DFT results

formula; symmetry; theory; V/N [Å³ per atom]; measured
orthorhombic CsErZnTe3; Cmcm, No. 63; AM05; 36; volume 35.01 Å³/atom (153 K, diffraction)
Be2SiO4; R-3; PBEsol; 9; volume 8.82 Å³/atom (diffraction)
CsB3O5; P212121; LDA; 13; volume 13.35 Å³/atom (diffraction)
Heusler Pd2HfAl; -; rVV10; 17; -
inverse spinel cobalt gallate; Imma, No. 74; revTPSS; 10; -
ilmenite iron(II) titanate; R-3, No. 148; PBEsol; 10; volume 10.53 Å³/atom (diffraction)
monoclinic Rb3Nb2AsSe11; Cc, No. 9; r²SCAN+rVV10; 29; volume 29.12 Å³/atom (diffraction)
calcite CaCO3; R-3c; LDA; 12; volume 12.25 Å³/atom (295 K, diffraction)